First-principles data

tetragonal SrTiO3 (I4/mcm) ((001) plane strained biaxially by -3%) was studied in PBEsol0, where its calculated bandgap energy equals 4.3 eV. When unstrained SrTiO3 (perovskite, I4/mcm) is measured, the band gap is 3.26 eV (single crystal, 3 K, optical absorption). Within PBEsol+DMFT, VBr2Cl (Ama2) is found to have a calculated bandgap energy of 0.0 eV. Within HSE06@PBE, cubic Cs2AgBiBr6 ((111) plane strained biaxially by +3%) is found to have a calculated bandgap energy of 2.0 eV. As measured, unstrained Cs2AgBiBr6 (double perovskite, Fm-3m) has a band gap of 2.19 eV. Within HISS, Fe2Ir4Pt3 (C2/m) (same cell size and shape as Fe2Ir4Ni3) is found to have a calculated bandgap energy of 0.0 eV. Within HSE12, B2 TiPt (Pm-3m) is found to have a calculated bandgap energy of 0.0 eV. Within HSE06, Sc2FeCo3 (R-3m) ((0001) plane strained biaxially by +0.8%) is found to have a calculated bandgap energy of 0.0 eV. IrCo5Ag2 (Amm2) was studied in PBEsol+DMFT, where its calculated bandgap energy equals 0.0 eV. Within HSE03, ScPt2Ga (Cmcm) is found to have a calculated bandgap energy of 0.0 eV. Al3N2As (I-4m2) ((001) plane strained biaxially by -0.75%) was studied in HSEsol, where its calculated bandgap energy equals 0.0 eV. V2CrFe (Fm-3m) was studied in PBEsol, where its calculated bandgap energy equals 0.0 eV. Within r2SCAN+D3(BJ), HfS2 (Pa-3) is found to have a calculated bandgap energy of 0.8 eV. As measured, HfS2 (C6) has a band gap of 1.96 eV (indirect). Within GLLB-SC, monoclinic Cu2GeS3 is found to have a calculated bandgap energy of 1.2 eV. Experiment gives it a band gap of 1.59 eV (exciton photoluminescence). CsBe4As3 (P4/mmm) (uniaxial strain ε = +3% along [001]) was studied in HSE06, where its calculated bandgap energy equals 1.1 eV. Within HSE06, LaRhP (I41md) is found to have a calculated bandgap energy of 0.0 eV. When LaRhP (I41md) is measured, the band gap is 0 eV (a metal, no gap). Within HSE06@PBE, YTaO4 (P-4m2) (at 7.5 GPa) is found to have a calculated bandgap energy of 4.3 eV. When YTaO4 (phase not stated) at ambient pressure is measured, the optical gap is 5.2 eV (luminescence excitation spectrum). Within HSEsol, A15 Ti3Ir (Pm-3n) (+1% uniaxial strain along [001]) is found to have a calculated bandgap energy of 0.0 eV. When unstrained Ti3Ir (Pm-3n) is measured, the band gap is 0 eV (a metal, no gap). Ba2Sc2O5 (Pbam) (pressurized to 6 GPa) was studied in HSE06, where its calculated bandgap energy equals 4.3 eV. Within GLLB-SC, Ca2ZrSnS6 (P21/c) (+1.6% biaxial strain in the (001) plane) is found to have a calculated bandgap energy of 1.5 eV. Within HSE06+D3(BJ), ordered Hf0.25Zr0.75S0.25Te1.75 (P3m1) (pressurized to 4.5 GPa) is found to have a calculated bandgap energy of 0.0 eV. Within HSE06, ordered Sn0.375Ge0.625Se (Cm) (ordered Cm structure with 75% unlike-atom pairs) is found to have a calculated bandgap energy of 1.3 eV. ordered NiAl0.5In0.5 (Pmma) (sheared by +3.6% between the [010] and [100] axes) was studied in HSE06, where its calculated bandgap energy equals 0.0 eV. CeZnCd (P-62m) was studied in HSE06, where its calculated bandgap energy equals 0.0 eV. Within LDA, Hf2NbSe3Te3 (P3m1) (+1% biaxial strain in the (0001) plane) is found to have a calculated bandgap energy of 0.0 eV. Al3Si5N9O (Pbcm) was studied in r2SCAN, where its calculated bandgap energy equals 1.9 eV. Within mBEEF, Fe5CoPt4 (Cmmm) is found to have a calculated bandgap energy of 0.0 eV. Within LDA, MoIr3 (P63/mmc) is found to have a calculated bandgap energy of 0.0 eV. Within PBEsol+SOC, PrLi2In (Fm-3m) is found to have a calculated bandgap energy of 0.0 eV. Sn2ZrS3Te3 (P3m1) was studied in HSE12, where its calculated bandgap energy equals 0.0 eV. NaAg3SnTe4 (P-43m) was studied in PBEsol, where its calculated bandgap energy equals 0.0 eV. CdSn2S3 (I4/mmm) was studied in LDA, where its calculated bandgap energy equals 0.0 eV. Within HSE06, TiRh3 (Pm-3m) (sheared by +5.4% between the [110] and [001] axes) is found to have a calculated bandgap energy of 0.0 eV. Experiment gives unstrained TiRh3 (Pm-3m) a band gap of 0 eV (a metal, no gap). Within OFR2, Cu3Au-type PdCu3 (uniaxial strain ε = +1.5% along [110]) is found to have a calculated bandgap energy of 0.0 eV. In experiments on unstrained PdCu3 (Fm-3m), the band gap is 0 eV (a metal, no gap).